Simulation summary

ZrAl2 (P6/mmm, #191) by DFT-PBE -> ρ_calc 4.430 g/cm^3, avg. NN distance rNN 2.709 Å, a-axis lattice constant 4.425 Å, lattice parameter c 3.209 Å, average nearest-neighbor distance at the 3-coordinate Al site 2.555 Å; vs experimental value: ZrAl2 (P63/mmc): density = 4.561 g/cm³ (X-ray density)
Ta2NbN3 (Pmc21, #26) by DFT-PBEsol (remark: doubtful: it includes the strain energy of another functional's geometry) -> formation enthalpy -1.36 eV per atom
beta-TaNO (P21/c), -2.4% uniaxial strain along [001] by DFT (r2SCAN) -> a-axis lattice constant 4.996 Å, b 5.080 Å, lattice parameter c 5.071 Å, ρ_calc 11.04 g/cm^3, avg. NN distance rNN 2.032 Å, minimum distance from Ta to its nearest neighbors 2.022 Å; vs experimental value: TaNO (baddeleyite (monoclinic), P21/c): a = 4.967, b = 5.035, c = 5.183 Å (300 K, powder XRD, on the paper's own axes)
WTe2 (Pa-3, #205) by HSEsol -> computed bandgap 0.00 eV; vs experimental value: WTe2 (1T' monolayer, Pmn21): band gap = 0.06 eV (monolayer, film, ARPES)